DFT results

At the GGA-PBEsol level, B4C (Cm) shows a modulus of elasticity in shear (isotropic) of 197 GPa, an isotropic modulus of elasticity E of 466 GPa and an effective isotropic Poisson ratio of 0.183. Measurements on B4C (B4C type, R-3m) find a Poisson's ratio of 0.207. Measurements on B4C (R-3m) find a shear modulus of 187 GPa (ceramic). Measurements on B4C (rhombohedral, R-3m) find a Young's modulus of 448 GPa.

According to B3LYP, Si2ON2 (Cmc21) has a modulus of elasticity in shear (isotropic) of 104 GPa, an isotropic modulus of elasticity E of 254 GPa, an effective isotropic Poisson ratio of 0.226, an elastic constant C<sub>11</sub> of 346 GPa, an elastic constant C<sub>12</sub> of 102 GPa and an elastic constant C<sub>13</sub> of 66.6 GPa. Measurements on Si2ON2 (Cmc21) find a shear modulus of 92 GPa (ceramic, hot-pressed), a Young's modulus of 220 GPa (ceramic, hot-pressed) and a Poisson's ratio of 0.2 (polycrystal, 100% dense, ultrasonic pulse-echo overlap and resonance).

According to r2SCAN0, rock salt BaO (Fm-3m, #225) has a modulus of elasticity in shear (isotropic) of 38.7 GPa, an isotropic modulus of elasticity E of 100 GPa, an effective isotropic Poisson ratio of 0.291, an elastic constant C<sub>11</sub> of 137 GPa, an elastic constant C<sub>12</sub> of 50.9 GPa and an elastic constant C<sub>13</sub> of 50.9 GPa. Experimentally, it has a shear modulus of 36 GPa (298 K), a Poisson's ratio of 0.297 (rock salt, 298 K, adiabatic, Hill average of single-crystal constants, ultrasonic pulse), a C11 of 126.14 GPa (rock salt, 298 K) and a C12 of 50 GPa (experimental value quoted from Madelung's handbook).

According to AM05, sillenite Bi<sub>12</sub>GeO<sub>20</sub> has a modulus of elasticity in shear (isotropic) of 30.8 GPa, an isotropic modulus of elasticity E of 77.6 GPa, an effective isotropic Poisson ratio of 0.258, an elastic constant C<sub>11</sub> of 112 GPa, an elastic constant C<sub>12</sub> of 24.2 GPa and an elastic constant C<sub>13</sub> of 24.2 GPa. In the lab, it shows a shear modulus of 34.95 GPa (cubic, single crystal, 295 K, Hill average of single-crystal constants, adiabatic, resonance), a Young's modulus of 82 GPa, a Poisson's ratio of 0.216 (cubic, single crystal, 295 K, Hill average of single-crystal constants, adiabatic, resonance), a C11 of 128 GPa (point group 23, single crystal) and a C12 of 30.5 GPa (point group 23, single crystal).

At the r2SCAN+rVV10 level, chalcopyrite SnZnAs<sub>2</sub> shows a modulus of elasticity in shear (isotropic) of 35.6 GPa, an isotropic modulus of elasticity E of 90.3 GPa, an effective isotropic Poisson ratio of 0.268, an elastic constant C<sub>11</sub> of 95.4 GPa, an elastic constant C<sub>12</sub> of 49.5 GPa and an elastic constant C<sub>13</sub> of 49.0 GPa. In the lab, it shows a Young's modulus of 97.7 GPa.

At the BLYP level, tetragonal zircon VBiO<sub>4</sub> shows a modulus of elasticity in shear (isotropic) of 34.5 GPa, an isotropic modulus of elasticity E of 92.9 GPa, an effective isotropic Poisson ratio of 0.345, an elastic constant C<sub>11</sub> of 160 GPa, an elastic constant C<sub>12</sub> of 36.3 GPa and an elastic constant C<sub>13</sub> of 76.7 GPa.

According to vdW-DF2, body-centered cubic Na has a modulus of elasticity in shear (isotropic) of 2.65 GPa, an isotropic modulus of elasticity E of 7.16 GPa, an effective isotropic Poisson ratio of 0.354, an elastic constant C<sub>11</sub> of 9.0 GPa, an elastic constant C<sub>12</sub> of 7.8 GPa and an elastic constant C<sub>13</sub> of 7.8 GPa. As measured, it has a shear modulus of 2.53 GPa (bcc, 298 K), a Young's modulus of 6.8 GPa (bcc, 298 K), a Poisson's ratio of 0.315 (bcc, 90 K), a C11 of 7.6 GPa (single crystal) and a C12 of 6.24 GPa (single crystal, 299 K, adiabatic).

According to GGA-PBE, HfPbO<sub>3</sub> (Pbam, #55) has a modulus of elasticity in shear (isotropic) of 70.4 GPa, an isotropic modulus of elasticity E of 176 GPa, an effective isotropic Poisson ratio of 0.251, an elastic constant C<sub>11</sub> of 175 GPa, an elastic constant C<sub>12</sub> of 74.0 GPa and an elastic constant C<sub>13</sub> of 54.3 GPa.

According to OFR2, rock salt NaF (Fm-3m, #225) has a modulus of elasticity in shear (isotropic) of 35.7 GPa, an isotropic modulus of elasticity E of 87.6 GPa, an effective isotropic Poisson ratio of 0.228, an elastic constant C<sub>11</sub> of 119 GPa, an elastic constant C<sub>12</sub> of 21.2 GPa and an elastic constant C<sub>13</sub> of 21.2 GPa. Measurements on it find a shear modulus of 31 GPa (cubic, polycrystal, 293 K), a Young's modulus of 77 GPa (cubic, polycrystal, 293 K), a Poisson's ratio of 0.24 (single crystal, 300 K, isotropic average of handbook single-crystal elastic constants), a C11 of 93.3 GPa (300 K, ultrasonic pulse-echo) and a C12 of 24.3 GPa (300 K).

According to optB88-vdW, rock salt AgBr (Fm-3m, #225) has a modulus of elasticity in shear (isotropic) of 9.94 GPa, an isotropic modulus of elasticity E of 27.8 GPa, an effective isotropic Poisson ratio of 0.397, an elastic constant C<sub>11</sub> of 67.6 GPa, an elastic constant C<sub>12</sub> of 33.4 GPa and an elastic constant C<sub>13</sub> of 33.4 GPa. Experimentally, it has a shear modulus of 8.8 GPa, a Young's modulus of 25.3 GPa, a Poisson's ratio of 0.398 (rock salt, 298 K, Hill average of single-crystal constants, ultrasonic pulse), a C11 of 56.3 GPa (rock-salt, single crystal, 300 K) and a C12 of 33 GPa (rock-salt, single crystal, 300 K).

According to HSE06 hybrid DFT, eulytine (Bi<sub>4</sub>Si<sub>3</sub>O<sub>12</sub>) has a modulus of elasticity in shear (isotropic) of 53.6 GPa, an isotropic modulus of elasticity E of 122 GPa, an effective isotropic Poisson ratio of 0.136, an elastic constant C<sub>11</sub> of 129 GPa, an elastic constant C<sub>12</sub> of 19.1 GPa and an elastic constant C<sub>13</sub> of 19.1 GPa.

According to SCAN, monoclinic MnCuO<sub>2</sub> has a modulus of elasticity in shear (isotropic) of 44.7 GPa, an isotropic modulus of elasticity E of 120 GPa, an effective isotropic Poisson ratio of 0.347, an elastic constant C<sub>11</sub> of 131 GPa, an elastic constant C<sub>12</sub> of 61.6 GPa and an elastic constant C<sub>13</sub> of 94.0 GPa.

According to revTPSS, rock-salt KBr (Fm-3m) has a modulus of elasticity in shear (isotropic) of 7.49 GPa, an isotropic modulus of elasticity E of 18.9 GPa, an effective isotropic Poisson ratio of 0.260, an elastic constant C<sub>11</sub> of 30.5 GPa, an elastic constant C<sub>12</sub> of 4.4 GPa and an elastic constant C<sub>13</sub> of 4.4 GPa. In experiments on it, the shear modulus is 7.94 GPa (rock salt, 293 K, Hill average of single-crystal constants, resonance), the Young's modulus is 26.9 GPa (cubic, single crystal), the Poisson's ratio is 0.282 (isotropic average of measured elastic constants), the C11 is 35 GPa (NaCl type, single crystal) and the C12 is 5.8 GPa (adiabatic).

According to GGA-PBEsol, FeOCl (Pmmn, #59) has a modulus of elasticity in shear (isotropic) of 14.9 GPa, an isotropic modulus of elasticity E of 37.1 GPa, an effective isotropic Poisson ratio of 0.244, an elastic constant C<sub>11</sub> of 120 GPa, an elastic constant C<sub>12</sub> of 47.3 GPa and an elastic constant C<sub>13</sub> of 3.5 GPa.

At the rev-vdW-DF2 level, K<sub>2</sub>SO<sub>4</sub> (Pnma, #62) shows a modulus of elasticity in shear (isotropic) of 18.7 GPa, an isotropic modulus of elasticity E of 47.4 GPa, an effective isotropic Poisson ratio of 0.267, an elastic constant C<sub>11</sub> of 64.6 GPa, an elastic constant C<sub>12</sub> of 22.3 GPa and an elastic constant C<sub>13</sub> of 20.8 GPa. Measurements on it find a shear modulus of 17.4 GPa, a Young's modulus of 44.1 GPa and a Poisson's ratio of 0.27.

At the revTPSS level, Cr<sub>2</sub>GeC MAX phase shows a modulus of elasticity in shear (isotropic) of 101 GPa, an isotropic modulus of elasticity E of 260 GPa, an effective isotropic Poisson ratio of 0.284, an elastic constant C<sub>11</sub> of 306 GPa, an elastic constant C<sub>12</sub> of 144 GPa and an elastic constant C<sub>13</sub> of 136 GPa. In the lab, it shows a shear modulus of 80 GPa (211 MAX phase), a Young's modulus of 245 GPa and a Poisson's ratio of 0.29 (ultrasound).

At the GGA-PBEsol level, NZP-type RbTi<sub>2</sub>P<sub>3</sub>O<sub>12</sub> shows a modulus of elasticity in shear (isotropic) of 58.4 GPa, an isotropic modulus of elasticity E of 151 GPa, an effective isotropic Poisson ratio of 0.292, an elastic constant C<sub>11</sub> of 169 GPa, an elastic constant C<sub>12</sub> of 69.7 GPa and an elastic constant C<sub>13</sub> of 104 GPa.

According to PBE0, O'3-NaNiO2 (C2/m) has a modulus of elasticity in shear (isotropic) of 83.9 GPa, an isotropic modulus of elasticity E of 207 GPa, an effective isotropic Poisson ratio of 0.231, an elastic constant C<sub>11</sub> of 214 GPa, an elastic constant C<sub>12</sub> of 72.7 GPa and an elastic constant C<sub>13</sub> of 54.7 GPa.

According to r2SCANh, rock-salt RbI (Fm-3m) has a modulus of elasticity in shear (isotropic) of 5.53 GPa, an isotropic modulus of elasticity E of 14.2 GPa, an effective isotropic Poisson ratio of 0.284, an elastic constant C<sub>11</sub> of 27.3 GPa, an elastic constant C<sub>12</sub> of 2.8 GPa and an elastic constant C<sub>13</sub> of 2.8 GPa. When RbI (Fm-3m) is measured, the shear modulus is 5 GPa, the Young's modulus is 13.04 GPa (NaCl structure, polycrystal, 298 K, Voigt-Reuss-Hill average of single-crystal constants, from single-crystal elastic constants), the Poisson's ratio is 0.303 (rock salt, 298 K, Hill average of measured single-crystal constants, ultrasonic pulse), the C11 is 25.8 GPa (on a single crystal) and the C12 is 3.776 GPa (300 K).

At the HSE06 hybrid DFT level, rock salt YbSe shows a modulus of elasticity in shear (isotropic) of 36.5 GPa, an isotropic modulus of elasticity E of 87.8 GPa, an effective isotropic Poisson ratio of 0.202, an elastic constant C<sub>11</sub> of 119 GPa, an elastic constant C<sub>12</sub> of 14.3 GPa and an elastic constant C<sub>13</sub> of 14.3 GPa.

According to AM05, K2Hg(CN)4 (Fd-3m) has a modulus of elasticity in shear (isotropic) of 3.80 GPa, an isotropic modulus of elasticity E of 10.4 GPa, an effective isotropic Poisson ratio of 0.373, an elastic constant C<sub>11</sub> of 19.7 GPa, an elastic constant C<sub>12</sub> of 10.7 GPa and an elastic constant C<sub>13</sub> of 10.7 GPa.

At the GGA-PBEsol level, tetragonal WBaO<sub>4</sub> shows a modulus of elasticity in shear (isotropic) of 25.3 GPa, an isotropic modulus of elasticity E of 67.0 GPa, an effective isotropic Poisson ratio of 0.322, an elastic constant C<sub>11</sub> of 97.9 GPa, an elastic constant C<sub>12</sub> of 58.2 GPa and an elastic constant C<sub>13</sub> of 43.9 GPa.

At the rev-vdW-DF2 level, CoSb<sub>3</sub> (Im-3, #204) shows a modulus of elasticity in shear (isotropic) of 59.1 GPa, an isotropic modulus of elasticity E of 145 GPa, an effective isotropic Poisson ratio of 0.226, an elastic constant C<sub>11</sub> of 188 GPa, an elastic constant C<sub>12</sub> of 37.8 GPa and an elastic constant C<sub>13</sub> of 37.8 GPa. In the lab, it shows a shear modulus of 60 GPa (skutterudite, 298 K, 99% dense), a Young's modulus of 148 GPa (skutterudite, 298 K, 99% dense) and a Poisson's ratio of 0.23 (skutterudite, 298 K, 99% dense).

According to revPBE+D3, hcp Tb (P63/mmc) has a modulus of elasticity in shear (isotropic) of 25.3 GPa, an isotropic modulus of elasticity E of 62.6 GPa, an effective isotropic Poisson ratio of 0.239, an elastic constant C<sub>11</sub> of 72.5 GPa, an elastic constant C<sub>12</sub> of 20.8 GPa and an elastic constant C<sub>13</sub> of 22.1 GPa. Measurements on it find a shear modulus of 22.8 GPa (hcp), a Young's modulus of 58.6 GPa, a Poisson's ratio of 0.261 (derived from other measured elastic data), a C11 of 67.88 GPa (single crystal, 295 K, ultrasonic pulse superposition), a C12 of 24.65 GPa (295 K, measured values compiled by Hearmon) and a C13 of 22.99 GPa (single crystal, 295 K, ultrasonic pulse superposition).

According to MS2, wurtzite CdS has a modulus of elasticity in shear (isotropic) of 16.5 GPa, an isotropic modulus of elasticity E of 45.2 GPa, an effective isotropic Poisson ratio of 0.375, an elastic constant C<sub>11</sub> of 83.5 GPa, an elastic constant C<sub>12</sub> of 51.6 GPa and an elastic constant C<sub>13</sub> of 45.0 GPa. When CdS (P63mc) is measured, the shear modulus is 15 GPa, the Young's modulus is 45 GPa, the Poisson's ratio is 0.38 (hexagonal, polycrystal, 293 K), the C11 is 83.1 GPa (wurtzite), the C12 is 52.12 GPa (hexagonal, single crystal) and the C13 is 45.67 GPa (wurtzite, single crystal, 300 K, adiabatic).

At the B3LYP level, Bi2ZnB2O7 (Pba2) shows a modulus of elasticity in shear (isotropic) of 48.5 GPa, an isotropic modulus of elasticity E of 123 GPa, an effective isotropic Poisson ratio of 0.266, an elastic constant C<sub>11</sub> of 159 GPa, an elastic constant C<sub>12</sub> of 48.0 GPa and an elastic constant C<sub>13</sub> of 57.7 GPa.

At the HSEsol level, rock salt VN shows a modulus of elasticity in shear (isotropic) of 201 GPa, an isotropic modulus of elasticity E of 489 GPa, an effective isotropic Poisson ratio of 0.216, an elastic constant C<sub>11</sub> of 700 GPa, an elastic constant C<sub>12</sub> of 79.4 GPa and an elastic constant C<sub>13</sub> of 79.4 GPa. When VN (Fm-3m) is measured, the shear modulus is 142 GPa (NaCl type) and the Young's modulus is 380 GPa (cubic, 298 K). When VN (Fm-3m) is measured, the Poisson's ratio is 0.256 (film, VRH average of measured elastic constants) and the C12 is 135 GPa (film, line-focus acoustic microscopy). When VN (cubic, Fm-3m) is measured, the C11 is 537 GPa (epitaxial single-crystal film on MgO(001), 2.6 um thick, SAW velocity directional variation).

At the DFT-LDA level, cubic In<sub>2</sub>O<sub>3</sub> shows a modulus of elasticity in shear (isotropic) of 63.6 GPa, an isotropic modulus of elasticity E of 170 GPa, an effective isotropic Poisson ratio of 0.337, an elastic constant C<sub>11</sub> of 257 GPa, an elastic constant C<sub>12</sub> of 133 GPa and an elastic constant C<sub>13</sub> of 133 GPa. Experimentally, In2O3 (phase not stated) has a Young's modulus of 160.03 GPa (film, 298 K, crystallised by plasma bombardment at -800 V bias, on glass, 30 nm indentation depth, nanoindentation).

According to HSEsol, layered LiCoO2 (R-3m, No. 166) has a modulus of elasticity in shear (isotropic) of 110 GPa, an isotropic modulus of elasticity E of 273 GPa, an effective isotropic Poisson ratio of 0.243, an elastic constant C<sub>11</sub> of 440 GPa, an elastic constant C<sub>12</sub> of 117 GPa and an elastic constant C<sub>13</sub> of 71.5 GPa. In experiments on it, the shear modulus is 80 GPa (pulse-echo ultrasound), the Young's modulus is 191 GPa (nanoindentation) and the Poisson's ratio is 0.24 (pulse-echo ultrasound).

At the B3LYP level, Zr2InC MAX phase (P63/mmc) shows a modulus of elasticity in shear (isotropic) of 81.8 GPa, an isotropic modulus of elasticity E of 200 GPa, an effective isotropic Poisson ratio of 0.221, an elastic constant C<sub>11</sub> of 251 GPa, an elastic constant C<sub>12</sub> of 65.1 GPa and an elastic constant C<sub>13</sub> of 56.3 GPa.

According to HSE06 hybrid DFT, chalcopyrite GaCuTe<sub>2</sub> has a modulus of elasticity in shear (isotropic) of 27.0 GPa, an isotropic modulus of elasticity E of 69.1 GPa, an effective isotropic Poisson ratio of 0.277, an elastic constant C<sub>11</sub> of 74.9 GPa, an elastic constant C<sub>12</sub> of 39.2 GPa and an elastic constant C<sub>13</sub> of 40.1 GPa. In experiments on GaCuTe2 (I-42d), the Young's modulus is 60.4 GPa (chalcopyrite, ultrasound).

At the r2SCANh level, CsCl-type AgLa (Pm-3m, #221) shows a modulus of elasticity in shear (isotropic) of 21.5 GPa, an isotropic modulus of elasticity E of 57.1 GPa, an effective isotropic Poisson ratio of 0.329, an elastic constant C<sub>11</sub> of 81.2 GPa, an elastic constant C<sub>12</sub> of 43.0 GPa and an elastic constant C<sub>13</sub> of 43.0 GPa. As measured, AgLa (Pm-3m) has a C11 of 60.3 GPa (270 K, elastic constant measurement) and a C12 of 43.2 GPa (270 K, elastic constant measurement).